Calculated properties

| Compound | Symmetry | System | Functional | Remark | Result | observed |
|---|---|---|---|---|---|---|
| EuClI | Pnma, orthorhombic | - | PBE+U | - | V/N 31 Å³/atom | - |
| Zn2Cr6Dy3 | I-42m, tetragonal | - | DFT (PBE) | - | a-axis length 9.374 Å; c 9.193 Å | - |
| Al2Ru | P-3m1, trigonal | fixed CoAl2 cell | rVV10 | doubtful: differences from other cells or methods may come from unequal k-meshes, smearings or other settings; without LO-TO splitting | highest phonon wavenumber at q = 0 (without LO–TO splitting) 416 cm-1 | - |
| YSc2InN4 | R3m | -2.4% biaxial strain in the (0001) plane | DFT (PBEsol) | - | theoretical energy gap 0.5 eV | - |
| rock-salt SrTe | - | - | DFT (PBE) | - | mean clamped-ion dielectric constant 5.942; static refractive index n(0) averaged over directions 2.438; linear birefringence (e-ray index minus o-ray index) 0.000 | refractive index = 2.408 (at 589 nm) |
| ZrN | P63/mmc, hexagonal | hexagonal wurtzite as starting point | DFT (PBE) | - | density of states within about 0.4 eV of the Fermi energy 0.417 states/eV per atom | - |
| ordered Na0.25Rb0.75H | Fmm2, orthorhombic | - | DFT (PBE) | - | V/N 25 Å³/atom | - |
| YGa2BN4 | Pm, monoclinic | - | SevenNet-l3i5 (machine-learned potential) | - | lowest optical-branch frequency at the BZ center (negative for an imaginary mode) -430.8 cm-1 | - |
| AlCu3Ni2 | Pm, monoclinic | +1.2% (001) biaxial strain | DFT-LDA | - | total magnetic moment per atom 0.1 μB per atom | - |
| MoSeTe | P63mc, hexagonal | -0.8% (0001) biaxial strain | PBE+D3(BJ) | - | V/N 21 Å³/atom | - |
| Ni | Fm-3m | no spin | DFT (PBE) | doubtful: it includes the strain energy of another functional's geometry | energy with respect to the ferromagnetically initialized state 60.30 meV per Ni atom | - |
| CuIn5Se8 | P-42m | -2% biaxial strain in the (001) plane | DFT (PBE) | doubtful: the gap is so narrow that the bands may be crossed or inverted | theoretical energy gap 0.1 eV | CuIn5Se8 (P-42m): band gap = 1.32 eV (film) |
| CsCl-type PdMg | Pm-3m, cubic | - | SCAN | - | density of states within about 0.2 eV of the Fermi energy 0.416 states/eV per atom | - |
| ordered Hf0.25Ti0.75O2 | Cm, monoclinic | -2.4% (001) biaxial strain | WC | - | theoretical minimum direct band gap 3.167 eV | - |
| 2H-Si0.5Ge0.5 | - | -4.5% [11-20] uniaxial strain | Tersoff (force field) | - | strain energy Es 19.34 meV/atom; applied uniaxial stress (σ > 0 for tension) -6.235 GPa | - |
| Zn2CaN2 | P-3m1, trigonal | fixed SrZn2N2 cell | DFT (PBE) | without LO-TO splitting | highest phonon wavenumber at q = 0 (without LO–TO splitting) 382 cm-1 | - |
| IrRuPd2Ge2 | P-6m2, hexagonal | fixed Pd2RuNiGe2 cell | DFT (PBE) | - | density of states within about 0.2 eV of the Fermi energy 0.688 states/eV per atom | - |
| Cu9NiPt2 | P4/mmm, tetragonal | - | DFT (PBEsol) | doubtful | density of states within about 0.4 eV of the Fermi energy 0.482 states/eV per atom | - |
| AlCl3 | - | 2D sheet | DFT (PBE) | doubtful | effective mass of electrons 1.72 m₀ | - |
| beta-Sb2Te3 | - | pressurized to 1 GPa | PBE+D3(BJ) | - | maximum first-shell bond length around antimony 3.251 Å; relative volume variation -2.828 % | - |
| SrCaSn2O6 | Fm-3m | at 7.5 GPa | PBE+D3 | - | theoretical minimum direct band gap 1.401 eV | - |
| rock-salt InN | Fm-3m, cubic | - | CHGNet 0.3.0 (machine-learned potential) | - | G_VRH 34.48 GPa; isotropic Young's modulus in the Voigt–Reuss–Hill (VRH) scheme 92.69 GPa; elastic constant C11 133.4 GPa; elastic constant C12 81.90 GPa; elastic constant C44 41.93 GPa; Poisson's ratio from the Hill-averaged bulk and shear moduli 0.344 | - |
| PbMgCa2Ge2 | P-4m2, tetragonal | - | MACE-MPA-0 (machine-learned potential) | - | incompressibility 36 GPa | - |
| Zr2Ge2PCl | P4mm, tetragonal | - | DFT (r2SCAN) | doubtful | density of states within about 0.2 eV of the Fermi energy 0.154 states/eV per atom | - |